First-principles data

formula	space group	theory	bulk modulus K [GPa]	measured
AlIn3O6	No. 148	DFT-r2SCAN	181	-
Ce12CsO24	No. 148	DFT-r2SCAN	150	-
SnCa2SrTe4	No. 8	DFT-r2SCAN	34	-
ZrSrO3	No. 148	DFT-r2SCAN	125	ZrSrO3 (Pnma): bulk modulus = 157 GPa (powder, quoted from McKnight et al. and Knight and Bull)
Nb4Tl4O13	No. 216	DFT-r2SCAN	143	-
YHoLi2Te4	No. 164	r2SCAN+rVV10	36	-
Nb2Ni3Si	P63/mmc	DFT-r2SCAN	223	-
Ac2OsN3	Immm	r2SCAN+rVV10	159	-
Al4Zr2C5	No. 166	DFT-r2SCAN	193	-
CuSiO3	P2/m	r2SCAN+U	41	-
TaO	No. 221	DFT-PBEsol	284	-
Au2Cd3	P-3m1	DFT-r2SCAN	85	-
Sn2Hf4N3	No. 12	DFT-r2SCAN	136	-
In3BiTe2	No. 139	r2SCAN+rVV10	49	-
Li3Pd2	I4/mmm	r2SCAN+D4	54	-
BaGeAs2	No. 122	DFT-r2SCAN	44	-
Ta4Zr2C5	No. 12	DFT-r2SCAN	251	-
ZrTh6CeO16	No. 166	DFT-r2SCAN	201	-
MgZn4Te5	P3m1	r2SCAN+rVV10	49	-
FeTbSi2	No. 11	DFT-r2SCAN	104	-
Ru3Ta	No. 221	DFT-r2SCAN	300	-
HfSiPO2N3	No. 14	DFT-r2SCAN	179	-
Ta2Zn4O9	No. 165	DFT-r2SCAN	178	-
YCI	C2/m	r2SCAN+rVV10	31	bulk modulus = 37 GPa (layered monoclinic C2/m, 300 K, neutron powder diffraction under pressure)